formula	space group	system	theory	remark	result	observed
orthorhombic ZrRhP	Pnma, No. 62	-	r2SCAN	-	mean CLTE (1000 K) 9.4 10⁻⁶/K; mean CLTE (1300 K) 9.5 10⁻⁶/K	-
hexagonal bismuth orthophosphate	P3₁21, No. 152	-	r2SCAN	-	calculated lowest direct bandgap 5.00 eV; calculated electronic band gap Eg with SOC included 4.10 eV	BiPO4 (P21/c): band gap = 4.49 eV (powder, diffuse reflectance)
orthorhombic LuIrSi	Pnma, No. 62	electrons in the conduction band	HSE06 + spin-orbit coupling	-	Seebeck coefficient at 900 K and a carrier concentration of 1e+18 cm⁻³ -13 μV K⁻¹; Seebeck coefficient at 900 K and a carrier concentration of 1e+19 cm⁻³ -13 μV K⁻¹; Seebeck coefficient at 900 K and a carrier concentration of 1e+20 cm⁻³ -14 μV K⁻¹; Seebeck coefficient at 900 K and a carrier concentration of 1e+21 cm⁻³ -22 μV K⁻¹	-
trigonal BiTiSbO₆	P312, No. 149	-	r2SCAN	-	mean Bi on-site force constant 128 N/m; mean Ti on-site force constant 321 N/m; mean Sb on-site force constant 577 N/m; mean O on-site force constant 200 N/m	-
orthorhombic InAsSe₃	Cmc2₁, No. 36	-	r2SCAN and r2SCAN+rVV10	-	high-frequency dielectric constant 12.0; ionic permittivity 22.2; RI 3.46; birefringence 0.885; sub-gap reflectivity R 0.304; electronic polarizability 23.1 Å³ per formula unit	-
half-Heusler HfPdSn	-	-	r2SCAN	-	maximum longitudinal piezoelectric coefficient e33* 0.15 C m⁻²; longitudinal d_max 1.0 pC/N; maximum piezoelectric strain constant in shear 1.7 pC/N; absolute value of the hydrostatic piezoelectric modulus dh 0.0 pC/N; effective g33 along the optimum direction 5.3 mV m/N; square of the maximum thickness-mode electromechanical coupling factor 0.1 %	-
trigonal SrCd₂As₂	P3̄m1, No. 164	-	r2SCAN+rVV10	-	1D u_rms(Sr) at 0 K 0.044 Å; 1D u_rms(Cd) at 0 K 0.043 Å; 1D u_rms(As) at 0 K 0.043 Å	-
rhombohedral CuFeF₆	R3̄, No. 148	temperature: 600 K	r2SCAN+U	-	κ_lat 4.6 W/m·K; κL (isotopically pure) 4.7 W/m·K; lattice thermal conductivity including grain-boundary scattering (100 nm grains) 4.1 W/m·K; thermal diffusivity of the lattice 1.4 mm²/s; constant-volume heat capacity 3.30 MJ/(m³ K); heat-capacity-weighted anharmonic phonon linewidth as a percentage of frequency 4.1	-
orthorhombic PtCr₂O₆	Pnnm, No. 58	temperature: 600 K	r2SCAN+U	-	median mean free path Λ of thermal energy carriers 47 nm; median vg (heat carriers) 3.3 km/s; median τph (heat carriers) 12 ps	-
rhombohedral TlSmS₂	R3̄m, No. 166	temperature: 300 K	r2SCAN+rVV10	-	κ_lat (a axis) 2.3 W/m·K; κL along b 2.3 W/m·K; lattice thermal conductivity along [001] 1.4 W/m·K	-
anatase titanium(IV) oxide	I4₁/amd, No. 141	p-type carriers	r2SCAN + spin-orbit coupling	-	Seebeck coefficient at 900 K and a carrier concentration of 1e+18 cm⁻³ 849 μV K⁻¹; Seebeck coefficient at 900 K and a carrier concentration of 1e+19 cm⁻³ 651 μV K⁻¹; Seebeck coefficient at 900 K and a carrier concentration of 1e+20 cm⁻³ 453 μV K⁻¹; Seebeck coefficient at 900 K and a carrier concentration of 1e+21 cm⁻³ 262 μV K⁻¹	-
NASICON-type BaZr₄(PO₄)₆	-	temperature: 300 K	r2SCAN	-	κ_lat (a axis) 1.1 W/m·K; κL along b 1.1 W/m·K; lattice thermal conductivity along [001] 1.2 W/m·K	-
orthorhombic copper indium disulfide (CuInS₂)	Pna2₁, No. 33	p-type carriers	HSE06 + spin-orbit coupling	-	Seebeck coefficient at 300 K and a carrier concentration of 1e+18 cm⁻³ 558 μV K⁻¹; Seebeck coefficient at 300 K and a carrier concentration of 1e+19 cm⁻³ 363 μV K⁻¹; Seebeck coefficient at 300 K and a carrier concentration of 1e+20 cm⁻³ 186 μV K⁻¹; Seebeck coefficient at 300 K and a carrier concentration of 1e+21 cm⁻³ 66 μV K⁻¹	-
tetragonal CuCd₂GaTe₄	I4̄2m, No. 121	-	r2SCAN+rVV10	-	phonon free energy Fph(50 K) 20 meV per atom; phonon free energy Fph(100 K) 13 meV per atom; phonon free energy Fph(200 K) -16 meV per atom; phonon free energy Fph(298 K) -56 meV per atom; phonon free energy Fph(600 K) -223 meV per atom; phonon free energy Fph(1000 K) -505 meV per atom	-
orthorhombic gallium(II) oxide (GaO)	Immm, No. 71	-	r2SCAN	-	Fröhlich polaron constant α of conduction electrons 1.21; electron polaron binding energy 78 meV; effective mass of the electron polaron 0.37 mₑ; hole Fröhlich parameter αh 2.14; binding energy E_pol of a hole polaron 142 meV; polaron mass for holes 1.1 mₑ	-
monoclinic Ba₂AlTe₄	P2₁/m, No. 11	p-type carriers	r2SCAN + spin-orbit coupling	The undoped crystal's own electrons and holes change the coefficient by 10 μV/K or more up to 10²⁰ per cm³ at 300 K, up to 10²¹ at 600 K and up to 10²¹ at 900 K, and the second set's often at heavier doping and lower temperature too. Those values, of which some even have their sign reversed, hang on the overlap, and on giving electrons and holes the same relaxation time. r2SCAN can close a real gap. HSE06 gives these bands no gap	(S²σ/τ)_max at T = 300 K 2.7 ×10¹⁰ W/(m K² s)	-